At the r²SCAN level, HfTiGe2O8 in No. 65 shows a volume of 10.4 Å³/atom. According to PET-OMat-S (machine-learned potential), Ag2Al in No. 8 has a volume of 17.0 Å³/atom. At the GGA-PBEsol level, ScPt2Cu in No. 139 shows an elastic Debye temperature of 317.9 K. According to GGA-PBEsol, MnPd3 in No. 221 (constrained to the MnNi3 lattice) (remark: without LO-TO splitting) has a top optical phonon of 401 cm-1. At the B3LYP level, NaGaGeSeS3 in No. 1 shows a volume of 26.8 Å³/atom. At the HSE level, SrAgAuGe2 in No. 119 (remark: without LO-TO splitting) shows a top optical phonon of 223 cm-1. At the r2SCAN+SOC level, Ag2ZnSiSTe3 in No. 8 shows a hole mass (harmonic mean over directions) of 0.488 m_e. At the HSE level, Na2ThPbSeS3 in No. 6 (remark: without LO-TO splitting) shows a top optical phonon of 279 cm-1. According to GGA-PBEsol, MgZn2O3 in No. 25 has a calculated smallest direct gap of 1.279 eV. As measured, MgZn2O3 (alloy, P63mc) has a band gap of 3.99 eV (film, optical transmission). At the r²SCAN level, CaCO3 in No. 155 shows a calculated smallest direct gap of 6.118 eV. According to r²SCAN, LuSc2F9 in No. 148 has a density of 4.779 g/cm³, a mean distance to the nearest neighbour of 2.081 Å, a lattice constant a of 6.522 Å, a lattice constant c of 12.33 Å, a mean distance from Lu to its 8 nearest neighbours of 2.227 Å and a mean distance from Sc to its 8 nearest neighbours of 2.159 Å. According to GGA-PBEsol, ScMoN3 in No. 40 (+1.5% equibiaxial strain in (100)) has an energy relative to the unstrained cell of 3.430 meV/atom and a mean in-plane stress, positive in tension of 2.775 GPa. According to GGA-PBEsol, PrIrSi in No. 129 has a net moment of 0.74 μB/atom. According to r2SCAN0, In6P4SbAs in No. 8 (-3% equibiaxial strain in (010)) has a calculated smallest direct gap of 1.490 eV. According to GGA-PBEsol, Zr4PbGe in No. 74 has a calculated band gap of 0.00 eV. At the r²SCAN level, RbAg2YCl6 in No. 148 shows a density of 3.164 g/cm³, a mean distance to the nearest neighbour of 2.735 Å, a lattice constant a of 6.826 Å, a lattice constant c of 23.52 Å and a mean distance from the Rb site to its 6 nearest neighbours of 3.318 Å.